Simulation summary

When ordered Zr0.5Ti0.5GeSi (C2) is calculated with MACE-MPA-0 (machine-learned potential), the formation energy is -0.5 eV/atom.
When Cl substituting for Se in MoSeTe (P63mc) (under +1% of biaxial strain in the (0001) plane, 1 in 8) is calculated with PBE+D3(BJ), the lattice constant a is 3.420 Å, the lattice constant c is 13.07 Å, the mean distance from the doped site to its 3 nearest neighbours is 2.505 Å and the change in volume per atom is -0.214 %.
When Te-site Bi (6-fold site) in Sn2GeSeTe2 (P3m1) (12.5% Bi substitution) is calculated with DFT (LDA), the calculated gap between filled and empty levels is 0.000 eV.
When Sb substituting for Si (site 3 of 5) in SiC (P3m1) (1 in 20) is calculated with DFT (PBEsol) (remark: doubtful: it includes the strain energy of another functional's geometry), the substitution energy is 4.4 eV.
We ran DFT (PBE) on ordered WS0.5Se1.5 (P2/m) and found that its calculated band gap is 0.8 eV.
When the (110) facet of ordered Mg0.75Zn0.25O (P4/mmm) (4.2-Å-thick slab) is calculated with DFT (PBEsol), the electron affinity is 2.6 eV.
When the (010) surface of W3MoSi8 (Immm) (7.9 Å film) is calculated with DFT (PBE), the surface energy is 2.4 J/m2.
When the (0001) facet of Fe3Ge (P63/mmc) (4.0-Å-thick slab) is calculated with SevenNet-l3i5 (machine-learned potential), the surface energy is 1.2 J/m2.
We ran PET-OMat-S (machine-learned potential) on CoGa3 (P42/mnm) and found that its volume is 16 Å³/atom. As measured, CoGa3 (P42/mnm) has a volume of 15.60 Å³/atom (diffraction).
When the (001) surface of scheelite-type BaWO4 (I41/a) (12.9 Å film) is calculated with DFT (PBE), the electron affinity is 2.4 eV.
We ran DFT (r2SCAN) on Na2Bi2S3O (Imm2) and found that its formation energy is -0.9 eV/atom.
We ran PET-OMat-S+D3(BJ) (machine-learned potential) on the (010) facet of SrSiN2 (P21/c) (10.9-Å-thick slab) and found that its surface energy is 1.8 J/m2.
When YLuAsBi (R3m) is calculated with DFT (PBE), the lattice constant a is 4.222 Å, the lattice constant c is 21.14 Å, the density is 8.361 g/cm³, the mean distance to the nearest neighbour is 2.949 Å and the shortest distance between two atoms is 2.888 Å.
We ran PET-OMat-S (machine-learned potential) on neutral In on the Y site (site 1 of 2) in ordered YIn0.5Ga0.5AlN3 (P1) (supercell size: 36 atoms, reference: pure elements) and found that its formation energy is 3.1 eV.
When Zn-site In (site 1 of 2) in 4H-zinc monosulfide (substitution level 1/16) is calculated with DFT (LDA) (remark: doubtful: the moment doesn't fit the electron count, so bands are partly filled on this k-mesh), the net spin moment of the cell is 0.609 μB and the largest spin moment on one atom is 0.188 μB.
When ordered Ti0.4Zr0.6N (Immm) is calculated with PET-OMat-S (machine-learned potential), the elastic Debye temperature is 675.7 K.